Simulation summary

Crystal  Symmetry  experimental value  Theory  Result
AgIn5Se8  P-42m, tetragonal  -  r2SCAN  density 5.35 g/cm³; energy above competing phases -1 meV/atom; cohesive energy 3.15 eV/atom
Be2MnNi  Fm-3m, cubic  -  r2SCAN  net magnetic moment 0.8 μB per atom
CsSnIO6  P312  -  r2SCAN  bulk modulus 52 GPa
LiMn3N4V  P-43m, cubic  -  r2SCAN+rVV10  formation energy -0.6 eV per atom
B2Co4Fe3Mn2  Cmmm, orthorhombic  -  PBE  volume 10 Å³ per atom
As3Cl2O4Rb  P1, triclinic  -  r2SCANh  volume 23 Å³ per atom
Si6Sr2Y  I41/amd, tetragonal  -  r2SCAN  density 3.70 g/cm³; energy above competing phases 36 meV/atom; cohesive energy 4.43 eV/atom; states at Fermi level 0.25 per eV per atom
HBO2  Cc  HBO2 (P21/c): volume 8.87 Å³/atom (diffraction)  r2SCAN  volume 7 Å³ per atom